Computed values

r2SCAN meta-GGA gives phosphorus on the silicon site ($\mathrm{P_{Si}}$) (site 6 of 7) in Sn$_{2}$Ge$_{3}$Si$_{7}$ (space group No. 156) (14.3% P) a unit-cell parameter a of 4.042 Å, a c-axis length of 19.34 Å, a mean dopant–neighbour distance over the 4 closest atoms of 2.420 Å and a relative change in volume per atom of -0.517 %.
DFT (PBE) gives hafnium on the niobium site ($\mathrm{Hf_{Nb}}$) in NbTaC (space group No. 156) (11.1% Hf) a unit-cell parameter a of 3.134 Å, a c-axis length of 4.992 Å, a mean dopant–neighbour distance over the 3 closest atoms of 2.256 Å and a relative change in volume per atom of 0.622 %.
DFT (PBEsol) gives GeSiN$_{2}$O (space group No. 9) a unit-cell parameter a of 9.148 Å, a cell length b of 5.646 Å, a c-axis length of 4.991 Å, a density of 3.729 g cm⁻³, an average nearest-neighbour interatomic distance of 1.699 Å and a cell angle beta (conventional cell) of 90.69 degrees.
r2SCAN meta-GGA gives Zn substituting for Ga (site 1 of 6) in Ga6PAs5 (space group P3m1) (1 in 18) a unit-cell parameter a of 3.960 Å, a c-axis length of 19.67 Å, a mean dopant–neighbour distance over the 4 closest atoms of 2.416 Å and a relative change in volume per atom of -0.301 %.
r2SCAN+D3(BJ) predicts that AgNO2 (space group Imm2) has a unit-cell parameter a of 3.194 Å, a cell length b of 6.317 Å and a c-axis length of 5.124 Å. In experiments on it, a = 3.528, b = 6.172, c = 5.181 Å (diffraction, on the paper's own axes).
DFT (PBE) gives ZnCdSeTe (space group No. 160) a unit-cell parameter a of 4.349 Å and a c-axis length of 21.61 Å.
DFT (PBEsol) gives tin on the niobium site ($\mathrm{Sn_{Nb}}$) in NbTaC$_{2}$ (space group No. 51) (1 in 8) a unit-cell parameter a of 5.336 Å, a cell length b of 3.095 Å, a c-axis length of 5.361 Å, a mean dopant–neighbour distance over the 6 closest atoms of 2.281 Å and a relative change in volume per atom of 1.031 %.
DFT (PBE) predicts that 15R-SiC (space group R3m) has a unit-cell parameter a of 3.093 Å and a c-axis length of 37.96 Å. Experiment gives it a = 3.08, c = 37.82 Å (15R).
DFT (PBEsol) gives Al$_{2}$AsSb (space group No. 160) a unit-cell parameter a of 4.185 Å and a c-axis length of 41.03 Å.
r2SCAN meta-GGA gives gallium on the aluminum site ($\mathrm{Ga_{Al}}$) (next to 9 Al and 3 Mo) in Al$_{5}$Mo (space group No. 167) (3.33% Ga) a unit-cell parameter a of 4.907 Å, a c-axis length of 26.18 Å, a mean dopant–neighbour distance over the 12 closest atoms of 2.786 Å and a relative change in volume per atom of 0.018 %.
DFT (PBEsol) gives MoTaN$_{2}$ (space group No. 174) a unit-cell parameter a of 5.139 Å and a c-axis length of 5.727 Å.
DFT (PBE) predicts that Si$_{2}$CGe (space group No. 156) has a unit-cell parameter a of 3.461 Å, a c-axis length of 5.955 Å, a density of 3.784 g cm⁻³, an average nearest-neighbour interatomic distance of 2.048 Å and a shortest interatomic distance of 1.920 Å.
r2SCAN meta-GGA gives silicon on the phosphorus site ($\mathrm{Si_{P}}$) (next to 2 P) in HgP$_{4}$ (space group No. 14) (1 in 24) a unit-cell parameter a of 5.510 Å, a cell length b of 5.212 Å, a c-axis length of 7.856 Å, a mean dopant–neighbour distance over the 2 closest atoms of 2.251 Å and a relative change in volume per atom of -0.489 %.
DFT (PBE) predicts that iron on the indium site ($\mathrm{Fe_{In}}$) (site 2 of 3) in In$_{3}$BAs$_{4}$ (space group No. 6) (16.7% Fe) has a unit-cell parameter a of 6.797 Å, a cell length b of 3.868 Å, a c-axis length of 7.233 Å, a mean dopant–neighbour distance over the 4 closest atoms of 2.483 Å and a relative change in volume per atom of -5.379 %.
DFT (PBEsol) gives magnesium nitride chloride (Mg$_{2}$NCl) (space group No. 166) a unit-cell parameter a of 3.286 Å and a c-axis length of 17.78 Å. Measurements on it find a = 3.299, c = 17.857 Å (powder X-ray diffraction).
DFT (PBEsol) gives Hf$_{2}$CN (space group No. 166) a unit-cell parameter a of 3.222 Å and a c-axis length of 15.79 Å.